We ran PET-OMAD-S (machine-learned potential) on tetragonal SnSi2 in I-4m2, No. 119 (-0.75% biaxial strain in the (001) plane) and found that its V/N is 24.2 Å^3/atom.
When cubic cesium silver bismuth bromide (Cs2AgBiBr6) in Fm-3m, No. 225 is calculated with MACE-MPA-0 (machine-learned potential), the V/N is 38.3 Å^3/atom.
When orthorhombic lead zirconate (PbZrO3) in Amm2, No. 38 is calculated with DFT (LDA), the V/N is 14.1 Å^3/atom. Experiment gives it a volume of 14.36 Å³/atom (diffraction).
When hexagonal BeY2P2S in P-6m2, No. 187 is calculated with DFT-r2SCAN, the V/N is 25.1 Å^3/atom.